Computed values

With DFT-r2SCAN, we obtain for post-perovskite CaPtO₃ a density ρ of 8.235 g/cm3, a ⟨d_NN⟩ of 2.080 Å, an a of 3.142 Å, a lattice parameter b of 9.891 Å, a length of lattice vector c of 7.350 Å and an average distance from the Pt site to its 6 nearest neighbors of 2.036 Å. Measurements on it find a = 3.126, b = 9.92, c = 7.351 Å (on the paper's own axes).

With DSH, we obtain for K6F4BrCl (space group C2/m) a calculated energy band gap of 9.02 eV.

Calculations on W₂IrPt (space group Pmmm) with DFT-r2SCAN yield a density ρ of 20.79 g/cm3, a ⟨d_NN⟩ of 2.693 Å, an a of 2.735 Å, a lattice parameter b of 4.024 Å, a length of lattice vector c of 5.479 Å and a d_min(W–any atom) of 2.651 Å.

Calculations on La₂PdSi₃ (space group Pmm2) (+3% (001) biaxial strain) with r2SCAN+SOC yield a calculated energy band gap of 0.00 eV.

With DFT-PBEsol, we obtain for ZnAlAsO (space group Pca2₁) an average electron effective mass of 0.11 mₑ.

With DFT-r2SCAN, we obtain for Al₃BN₂P₂ (space group P4̄m2) a ΔE_f of -0.88 eV per atom.

Calculations on Ta₂MoIr (space group P4/mmm) with r2SCAN+rVV10 yield a ΔE_f of -0.42 eV per atom.

Calculations on B₆P₂AsSb₃ (space group P3m1) with HISS yield a calculated energy band gap of 0.91 eV.

Calculations on wurtzite-derived Zn₂PN₃ (+2% (010) biaxial strain) with SevenNet-0+D3(BJ) (machine-learned potential) yield a volume per atom of 10.8 Å³ per atom.

With DFT-PBEsol, we obtain for BaMg2SeS2 (space group Immm) a ΔE_f of -1.64 eV per atom.

With DFT-r2SCAN, we obtain for Sr₂BaBN₃ (space group P4/mmm) a density ρ of 4.536 g/cm3, a ⟨d_NN⟩ of 2.023 Å, an a of 3.954 Å, a length of lattice vector c of 8.557 Å and an average distance from the Ba site to its 6 nearest neighbors of 2.840 Å.

Calculations on Ga₈PAs₇ (space group R3m) with PBE0 yield a calculated energy band gap of 2.08 eV.

With vdW-DF3-opt2, we obtain for Hf₃In₃Al₂ (space group P6̄2m) a volume per atom of 20.5 Å³ per atom.

Calculations on rubidium dibromoiodide (RbIBr₂) (space group P6₃/mmc) with HISS yield an elastic constant C44 of 0.25 GPa.

Calculations on SiGe (space group Pnnm) with DFT-PBEsol yield a volume per atom of 21.2 Å³ per atom.

Calculations on Sr2Cu2PAs (space group P-6m2) with DFT-PBEsol yield a bulk modulus B of 69 GPa.

Calculations on AgInC₄N₄ (space group P4̄3m) (at a pressure of 1.5 GPa) with DFT (LDA) yield an ε_s of 3.1.

With DFT-r2SCAN, we obtain for Ta₂W₂Mo (space group I4mm) ([100] axis strained uniaxially by +1%) a calculated energy band gap of 0.00 eV.

Calculations on SrGeN2 (space group I-42d) with AFQMC yield a cohesive energy of 4.558 eV per atom.

Calculations on Ti₄GeSi (space group I422) with HSE12 yield a calculated energy band gap of 0.00 eV.

Calculations on FrTlBr₂ (space group R3̄m) with DFT-PBEsol yield a volume per atom of 41.6 Å³ per atom.

Calculations on LuInN₂ (space group I4₁/amd) with DFT (LDA) yield a lowest Γ-point phonon frequency excluding acoustic modes (imaginary reported as negative) of 120.3 cm⁻¹.

With DFT-HSE06, we obtain for GdTaO4 (space group P2/c) (+1.5% shear strain between [010] and [100]) a calculated energy band gap of 5.73 eV.

Calculations on K2MgZnAs2 (space group P-4m2) with PET-OMAD-S (machine-learned potential) (remark: without LO-TO splitting) yield a highest-frequency Γ mode without LO–TO splitting of 287 cm⁻¹.

With PET-OMat-S (machine-learned potential), we obtain for LaRh2PtB (space group P4/mmm) (on the lattice of YRh2PtB) a lowest Γ-point phonon frequency excluding acoustic modes (imaginary reported as negative) of 74.09 cm⁻¹.

With SOGGA, we obtain for CuAgCoBr₄ (space group I4̄) ([110] axis strained uniaxially by +3%) a lowest Γ-point phonon frequency excluding acoustic modes (imaginary reported as negative) of 34.82 cm⁻¹.

With DFT-HSE06, we obtain for BaCaAg₂Sn₂ (space group Imm2) (-2.25% (100) biaxial strain) a calculated energy band gap of 0.00 eV.

Calculations on BeAg2GeTe3Se (space group P1) (-1.5% biaxial strain in the (001) plane) with DFT-PBEsol (remark: without LO-TO splitting) yield a highest-frequency Γ mode without LO–TO splitting of 478 cm⁻¹.

With DFT-r2SCAN, we obtain for KBaSF (space group P4/nmm) a density ρ of 3.691 g/cm3, a ⟨d_NN⟩ of 2.863 Å, an a of 4.467 Å, a length of lattice vector c of 10.26 Å and an average distance from the K site to its 8 nearest neighbors of 3.116 Å.

With DFT-PBEsol, we obtain for Nb₃AlC₂N₂ (space group P3m1) a volume per atom of 12.8 Å³ per atom.

With DFT-HSE06, we obtain for Pb2Cd2S3Te (space group Cm) (+0.8% uniaxial strain along [010]) a calculated energy band gap of 1.27 eV.

With PET-OMat-S (machine-learned potential), we obtain for InCuSn (space group F4̄3m) a volume per atom of 22.0 Å³ per atom.